Computed values

## AlIn2N4Y in I-4, No. 82
r2SCAN meta-GGA results
incompressibility: 147 GPa

## Cu2S4V in P-42m, No. 111
rev-vdW-DF2 results
computed energy band gap: 0.00 eV

## Mg7Sb in P-6m2, No. 187
r²SCAN+SOC results
mean density of states in a window of roughly ±0.2 eV centred on EF: 0.317 states/eV per atom

## VMo3 in Immm
r2SCAN meta-GGA results
mean density of states in a window of roughly ±0.4 eV centred on EF: 0.525 states/eV per atom

## CuRh2Zn3 in Cmmm, No. 65
DFT (PBEsol) results
softest optical mode frequency at q = 0 (negative if unstable): 79.08 1/cm

## Co3Ni2Ru in P3m1, No. 156
DFT (PBEsol) results
remark: without LO-TO splitting
maximum zone-center phonon frequency (no LO-TO splitting): 307 1/cm

## Al3InPSb3 in R3m, No. 160, -1% uniaxial strain parallel to [11-20]
DD-r²SCANH+SOC results
computed energy band gap: 0.91 eV

## dihafnium nitride (Hf2N) in P-3m1, No. 164
MACE-MPA-0 (machine-learned potential) results
ΔHf: -1.29 eV per atom

## GaIn3Se2Te2 in Cm, No. 8
r²SCAN+D3(BJ) results
average nearest-neighbor distance around Se (CN = 3): 2.616 Å

## Ag2HgGeTe4 in I-4, -1.5% biaxial strain in the (001) plane
r2SCAN meta-GGA results
softest optical mode frequency at q = 0 (negative if unstable): 20.30 1/cm

## CdMgO3Zn in P-3m1, No. 164, -2% uniaxial strain parallel to [0001]
r2SCAN meta-GGA results
static dielectric constant: 16.7

## FeSbZn in P4/nmm, No. 129, constrained to the CuFeSb lattice
optB86b-vdW results
mean density of states in a window of roughly ±0.2 eV centred on EF: 0.919 states/eV per atom
spin polarization near the Fermi level: -53.60 %
largest single-site spin moment (m_max): 2.172 μ_B

## Ga7N3Sb2As2 in P1
r2SCAN meta-GGA results
ΔHf: -0.17 eV per atom

## IF3 in Cmc21
HSE06+D3(BJ) results
volume: 18.1 Å3/atom

## PdSr2Zn in R3m, No. 160
r²SCAN+SOC results
volume: 33.4 Å3/atom

## HfO6Pt2 in P-31m, No. 162
r2SCAN meta-GGA results
ΔHf: -1.61 eV per atom

## GaAl2N3 in Imm2, +1.5% uniaxial strain along [001]
DFT-LDA results
computed minimum direct energy gap: 3.302 eV
expt.: GaAl2N3 (alloy, P63mc): band gap = 4.87 eV (film, optical transmittance and reflectance)

## GaAl4Sb5 in Cm
r²SCAN+rVV10+SOC results
volume: 29.0 Å3/atom

## B19 TiPt in Pmma, +4.5% uniaxial strain along [001]
BLYP results
mean density of states in a window of roughly ±0.2 eV centred on EF: 1.058 states/eV per atom
average band velocity magnitude at EF: 3.192 10⁵ m/s
E_strained − E_unstrained: 16.70 meV/atom
uniaxial stress (+ tensile, − compressive): 7.162 GPa

## CdHgSe4Zn2 in Pmm2, No. 25
r2SCAN meta-GGA results
electron band mass: 0.08 m_e

## BaK2Mo2O8 in R-3m, No. 166, +1% uniaxial strain parallel to [1-100]
r²SCAN+D3(BJ)-ATM results
relative permittivity εr (electronic contribution, averaged over directions): 2.932
directionally averaged long-wavelength refractive index: 1.712

## Fr4ClBr3 in Pm-3m
r²SCAN+SOC results
computed energy band gap: 4.22 eV

## MoNiPtTi in Pmmm, No. 47, constrained to the VMoPtNi lattice
WC results
total magnetic moment per atom: 0.00 μ_B/atom

## Br3I in P-1, No. 2
HSE06+D3 results
remark: without LO-TO splitting
maximum zone-center phonon frequency (no LO-TO splitting): 239 1/cm